{"compound": "HgCd2Te3", "space_group": "Cm", "system": "Ga_Hg (site 1 of 2), 1 in 6", "method": "HSE06", "theoretical largest eigenvalue gap in the neighborhood of the Fermi level [eV]": 0.832, "theoretical energy separation between the highest filled and lowest empty states [eV]": 0.000}
{"compound": "Hf4CaSr3O12", "space_group": "Pm", "method": "HSE06", "theoretical largest eigenvalue gap in the neighborhood of the Fermi level [eV]": 5.911, "theoretical energy separation between the highest filled and lowest empty states [eV]": 5.911}
{"compound": "Li2BiSbTe4", "space_group": "P2/m", "method": "r²SCAN", "theoretical largest eigenvalue gap in the neighborhood of the Fermi level [eV]": 1.137, "theoretical energy separation between the highest filled and lowest empty states [eV]": 1.137}
{"compound": "TiSe3", "space_group": "P21/m", "method": "HSE06+D3(BJ)", "theoretical largest eigenvalue gap in the neighborhood of the Fermi level [eV]": 0.332, "theoretical energy separation between the highest filled and lowest empty states [eV]": 0.332}
{"compound": "AlAgTe2", "space_group": "I-42d", "system": "W_Al, 1 in 8", "method": "GW (G0W0 from r²SCAN)", "remark": "doubtful", "theoretical largest eigenvalue gap in the neighborhood of the Fermi level [eV]": 0.620, "observed": "undoped AlAgTe2 (chalcopyrite, I-42d): band gap 2.27 eV (300 K)"}
{"compound": "In4ScN5", "space_group": "Cm", "system": "neutral V_N (site 2 of 5), 30-atom cell", "method": "HSE06", "theoretical largest eigenvalue gap in the neighborhood of the Fermi level [eV]": 1.309, "theoretical energy separation between the highest filled and lowest empty states [eV]": 0.226, "M_tot per cell [μ_B]": 1, "maximum local spin moment [μ_B]": 0.077}
{"compound": "Cs2SnCl6", "space_group": "P-3m1", "system": "neutral Cs interstitial, 27-atom cell", "method": "HSE06", "theoretical largest eigenvalue gap in the neighborhood of the Fermi level [eV]": 2.467, "theoretical energy separation between the highest filled and lowest empty states [eV]": 0.885, "M_tot per cell [μ_B]": 1, "maximum local spin moment [μ_B]": 0.296, "observed": "undoped Cs2SnCl6 (Fm-3m): optical gap 4.89 eV (powder, diffuse reflectance)"}
{"compound": "ZnSiO3", "space_group": "Ibam", "method": "CAM-B3LYP+SOC", "theoretical largest eigenvalue gap in the neighborhood of the Fermi level [eV]": 8.490, "theoretical energy separation between the highest filled and lowest empty states [eV]": 8.490}
{"compound": "FrMnBr3", "space_group": "P63/mmc", "system": "neutral Mn interstitial, 30-atom cell", "method": "TM", "remark": "not the ground state", "theoretical largest eigenvalue gap in the neighborhood of the Fermi level [eV]": 1.036, "theoretical energy separation between the highest filled and lowest empty states [eV]": 0.000}
{"compound": "Al3In3As5Sb", "space_group": "P3m1", "method": "B3LYP", "theoretical largest eigenvalue gap in the neighborhood of the Fermi level [eV]": 1.288, "theoretical energy separation between the highest filled and lowest empty states [eV]": 1.288}
{"compound": "CrLiK2F6", "space_group": "Fm-3m", "method": "HSE06", "theoretical largest eigenvalue gap in the neighborhood of the Fermi level [eV]": 5.803, "theoretical energy separation between the highest filled and lowest empty states [eV]": 5.803, "maximum local spin moment [μ_B]": 2.853}
{"compound": "Ca2Nb2O7", "space_group": "Fd-3m", "system": "Sr substituting for Ca, 1 in 8", "method": "r²SCAN+D3(BJ)-ATM", "theoretical largest eigenvalue gap in the neighborhood of the Fermi level [eV]": 1.820, "theoretical energy separation between the highest filled and lowest empty states [eV]": 1.820, "observed": "undoped Ca2Nb2O7 (phase not stated): band gap 4.3 eV (powder)"}
{"compound": "GaRbPH", "space_group": "P3m1", "system": "neutral V_H, 36-atom cell", "method": "DD-RSH-CAM", "remark": "doubtful", "theoretical largest eigenvalue gap in the neighborhood of the Fermi level [eV]": 0.828}
{"compound": "BiRhS", "space_group": "P213", "method": "evGW0@PBEsol", "theoretical largest eigenvalue gap in the neighborhood of the Fermi level [eV]": 0.887, "theoretical energy separation between the highest filled and lowest empty states [eV]": 0.887}
{"compound": "Zn2CdMg2Te5", "space_group": "I-4m2", "system": "Cu_Mg, 1 in 10", "method": "LDA", "theoretical largest eigenvalue gap in the neighborhood of the Fermi level [eV]": 1.089, "theoretical energy separation between the highest filled and lowest empty states [eV]": 0.000}
{"compound": "BaCu2GeS3Se", "space_group": "P1", "system": "neutral S vacancy (site 3 of 3), 32-atom cell", "method": "HSE06", "theoretical largest eigenvalue gap in the neighborhood of the Fermi level [eV]": 1.855, "theoretical energy separation between the highest filled and lowest empty states [eV]": 1.855}